Simulation summary

formula; symmetry; system; theory; remark; result; experiment
VGeSn; Fdd2; -; DFT-PBEsol; -; average volume per atom 16.8 A^3/atom; -
Ti2CN; Pmmn; (100) surface, 7.5 Å film; DFT-PBEsol; -; density of states within about 0.2 eV of the Fermi energy 0.346 states/eV per atom; -
ordered Ga₁.₅Al₀.₅S₃; R3; Pb_Ga center (site 2 of 3), 1 in 9; DFT (LDA); doubtful; "total magnetization of the cell 0.250 μ_B; largest local spin magnetic moment μ_spin 0.029 μ_B"; -
Ta₂O₅(010) surface; Pmmn; 19.5 Å film; revPBE; -; VBM depth below vacuum 5.45 eV; -
GaAl3P4; P1; neutral Ga-on-P antisite (site 2 of 4), 32-atom cell, from the pure elements; DFT (LDA); doubtful: it includes the strain energy of another functional's geometry; energy of formation 3.50 eV; -
orthorhombic PtSi; Pnma; under -2% of biaxial strain in the (001) plane; DFT-PBEsol; -; "a-axis length 5.473 Å; b 3.535 Å; length of lattice vector c 6.034 Å"; PtSi (Pnma): a = 5.61, b = 3.6, c = 5.95 Å (powder, X-ray diffraction, on the paper's own axes)
W4Re; C2/m; (100) surface, 19.4 Å film; DFT-PBE; -; "nearest-neighbor distance averaged over all atoms 2.664 Å; film thickness measured between the outermost atomic centers 17.76 Å; closest atom–atom distance 2.520 Å"; -
Ga₃PAs₂; P3m1; N_P center, 1 in 4; DFT-PBE; -; calculated ε(lowest unoccupied) − ε(highest occupied) 0.000 eV; -
GeAsSe; Pnna; two-dimensional crystal, 1 layer; revPBE+D3(BJ); -; calculated bandgap 1.99 eV; -
PdRuSi₂(001) surface; P2₁; 9.4 Å film; PET-OMAD-S (machine-learned potential); -; surface energy 1.90 J m-2; -
cristobalite-type GeO₂(001) surface; P4₁2₁2; 10.8 Å film; DFT (LDA); -; electron affinity (EA) 6.14 eV; -
rhombohedral NbNaO₃(112̄0) surface; R3c; 5.5 Å film; DFT-PBEsol; -; electron affinity (EA) 2.45 eV; -
B27 TiSi; -; neutral Hᵢ center, 32-atom cell; DFT-PBE; -; max. displacement of host atoms 0.075 Å; -
HgCdSSe(112̄0) surface; P3m1; 4.3 Å film; DFT-PBEsol; -; electron affinity (EA) 4.03 eV; -
NaMnO2; P2/c; Mg substituting for Na, 1 in 8; DFT-PBE; doubtful; "total magnetization of the cell 0.426 μ_B; largest local spin magnetic moment μ_spin 3.669 μ_B"; -
ZrN; P3̄m1; C_N center, 1 in 18; MACE-MPA-0 (machine-learned potential); -; substitution energy 1.73 eV; -